According to PBEsol, Sn2SiSe6 (R-3) (on the lattice of Sn2GeSe6) has a calculated direct band gap of 0.596 eV.
At the HISS level, MgNb2O6 (Amm2) (on the lattice of MgV2O6) shows a calculated direct band gap of 5.888 eV. In the lab, unstrained MgNb2O6 (Pbcn) shows an optical gap of 4.2 eV (single crystal, 15 K, optical absorption edge).
At the PBEsol level, Pb3GeSSe3 (Cm) (on the lattice of Pb3SnSSe3) shows a calculated direct band gap of 0.557 eV.
According to DD-RSH-CAM, CO2 phase I (at p = 6 GPa) has a calculated direct band gap of 12.43 eV.
At the DD-RSH-CAM+SOC level, orthorhombic Ag2ZnSiS2Se2 (Fmm2, No. 42) shows a calculated direct band gap of 2.098 eV.
According to M08-SO, monoclinic GaI (C2/m, No. 12) (remark: doubtful) has a calculated direct band gap of 2.627 eV.
According to DD-r²SCANH, monoclinic Li2Al2Se3Te (C2, No. 5) has a calculated direct band gap of 4.213 eV.
At the r2SCAN level, rhombohedral MgHgS2 (R-3m, No. 166) shows a calculated direct band gap of 2.404 eV.